{"compound": "Cd3SeTe2", "space_group": "Imm2", "system": "(100)-oriented surface, 6.8 Å thin film", "method": "HSE06@PBE", "computed smallest direct gap [eV]": 2.242}
{"compound": "In2AlAs3", "space_group": "I-4m2", "system": "(100)-oriented surface, 10.5 Å thin film", "method": "HSEsol", "computed smallest direct gap [eV]": 1.546}
{"compound": "Pb3SnO4", "space_group": "Pm", "method": "LAK", "computed smallest direct gap [eV]": 1.987}
{"compound": "BiBr3", "space_group": "P-31m", "system": "sheet, 2 layers", "method": "rSCAN", "computed smallest direct gap [eV]": 3.166}
{"compound": "TlAlPAs", "space_group": "P3m1", "system": "(11-20) surface, 8.2 Å film", "method": "PBE0@PBE", "computed smallest direct gap [eV]": 2.409}
{"compound": "InGaPAs", "space_group": "P3m1", "method": "HSEsol", "computed smallest direct gap [eV]": 0.585}
{"compound": "MgZn4Te5", "space_group": "R3m", "method": "RPBE", "computed smallest direct gap [eV]": 1.501}
{"compound": "InGaAs2", "space_group": "P3m1", "system": "(11-20)-oriented surface, 4.2 Å thin film", "method": "HSE03", "computed smallest direct gap [eV]": 2.244, "measured": "bulk Ga0.5In0.5As (alloy, F-43m): band gap 0.81 eV"}
{"compound": "Sn2S3Se", "space_group": "Pm", "system": "2D form, 1L", "method": "HSEsol", "computed smallest direct gap [eV]": 1.836}
{"compound": "In3Al2GaN6", "space_group": "Cm", "system": "(010)-oriented surface, 10.0 Å thin film", "method": "PBE0@PBE", "computed smallest direct gap [eV]": 2.525}
{"compound": "zinc-blende boron nitride", "system": "(110)-oriented surface, 7.7 Å thin film", "method": "PBE0@PBE", "computed smallest direct gap [eV]": 5.343, "measured": "BN (hexagonal (h-BN), P63/mmc): smallest direct gap 6.45 eV (film, doped, 300 K, photocurrent excitation spectroscopy)"}
{"compound": "Mg3P2 (trimagnesium diphosphide)", "space_group": "P-3m1", "system": "(11-20)-oriented surface, 8.3 Å thin film", "method": "HSEsol", "computed smallest direct gap [eV]": 1.571, "measured": "bulk Mg3P2 (Ia-3): band gap 1.6 eV (approximate value)"}
{"compound": "WSeTe", "space_group": "P6_3mc", "system": "2D form, 2-layer stack", "method": "HSE06@PBE", "computed smallest direct gap [eV]": 1.111}
{"compound": "orthorhombic tridymite (silicon(IV) oxide)", "space_group": "C222_1", "system": "(110)-oriented surface, 13.1 Å thin film", "method": "PBEsol", "computed smallest direct gap [eV]": 1.625, "measured": "bulk SiO2 (P42/mnm): optical gap 8.75 eV (single crystal, 290 K, optical absorption threshold)"}
{"compound": "LiMgN", "space_group": "Pnma", "method": "HSE06@PBE", "computed smallest direct gap [eV]": 3.516, "measured": "LiMgN (alloy, Fm-3m): band gap 3.2 eV (photoacoustic spectroscopy)"}
{"compound": "NaAsF6 (sodium hexafluoroarsenate(V))", "space_group": "Fm-3m", "system": "(001)-oriented surface, 4.0 Å thin film", "method": "PBEsol", "computed smallest direct gap [eV]": 5.438}